With PBE, we obtain for rhombohedral Li2TaNbO6 (space group R-3) ((0001) in-plane biaxial strain of +1%) a hole effective mass (harmonic mean over directions) of 1.814 m_e.

Calculations on MgGeO3 (space group R32) with r²SCAN yield a me* of 0.33 m_e.

Calculations on cubic Si3TiO8 (space group P-43m) with PBEsol yield a theoretical density of 4.371 g/cm^3, an average distance from each atom to its closest neighbor of 1.877 Å, an a-axis lattice constant of 4.623 Å and a mean Si-site bond distance (CN = 8) of 1.993 Å.

With PBEsol, we obtain for orthorhombic bismuth orthotantalate (space group Cmmm) (relaxed from Cmmm) a volume per atom of 14 Å³/atom. Measurements on BiTaO4 (Pnna) find a volume of 13.72 Å³/atom (diffraction).

With PBEsol, we obtain for tetragonal Sr2ZnN2 (space group I4/mmm) (+2% equibiaxial strain in (001), other strain components zero) (remark: without LO-TO splitting) a highest Γ-point phonon frequency of 659 cm-1.

Calculations on trigonal ScGaAlN3 (space group P3m1) with LDA yield a ΔHf of -1.4 eV atom⁻¹.

Calculations on cubic barium metatitanate ((001) in-plane biaxial strain of -1.6%) with LDA yield a volume per atom of 12 Å³/atom. As measured, unstrained BaTiO3 (Pm-3m) has a volume of 12.86 Å³/atom (diffraction).

With LDA, we obtain for hexagonal Au2Al (space group P63/mmc) (remark: doubtful: it includes the strain energy of another functional's geometry) a ΔHf of -0.3 eV atom⁻¹. Measurements on Au2Al (γ) find a formation enthalpy of -104.7 kJ/mol.